Calculated properties

ErCl3 [C2/m, no. 12] by HSE06 hybrid DFT => volume 35.4 Å^3/atom
AuRbI3 [C2/m, no. 12], based on the r²SCAN-rVV10 crystal structure by G0W0@r²SCAN => computed smallest valence-to-conduction band separation at the same k-point 1.08 eV
spinel Cr2ZnS4 by r²SCAN+D3 (remark: D3 may have made this false; with HSE06's ε∞) => NAC-corrected ω_max at Γ 399 cm⁻¹
Al2Mn3Si3O12 [Ia-3d, no. 230] by r²SCAN0 => spin magnetic moment μS on the manganese atom 4.38 Bohr magnetons
Ta2Rb3AsS11 [Cc, no. 9], based on the r²SCAN-rVV10 crystal structure by HSE06 with spin-orbit coupling => computed band gap 2.75 eV; vs experiment: optical gap = 2.21 eV (powder, electronic absorption spectroscopy)
Al14Ca12O33 [I-4, no. 82] by vdW-DF2 => length of lattice vector a 12.206 Å, c lattice constant 12.101 Å
B2 CoAl [Pm-3m] by r²SCAN+D3 => bulk modulus 186 GPa; vs experiment: bulk modulus = 162 GPa (CsCl type)
Ga4SnS7 [Pc] by BLYP => E_form -0.67 eV per atom
CsCl-type CsBr [Pm-3m, no. 221] by PBE0 => NAC-corrected ω_max at Γ 104 cm⁻¹, Γ-point LO phonon wavenumber 104 cm⁻¹; vs experiment: zone-centre LO phonon = 116 cm⁻¹
thenardite-type Cd2SiO4 by rev-vdW-DF2 => length of lattice vector a 6.043 Å, unit-cell edge length b 9.861 Å, c lattice constant 11.912 Å; vs experiment: a = 6.011 Å (single crystal, single-crystal X-ray diffraction, on the paper's own axes)
CaFeSi2O6 [C2/c] by r²SCAN+rVV10 => bulk modulus 125 GPa; vs experiment: bulk modulus = 120 GPa (hedenbergite)
LiIn [Fd-3m] by optB86b-vdW => E_form -0.28 eV per atom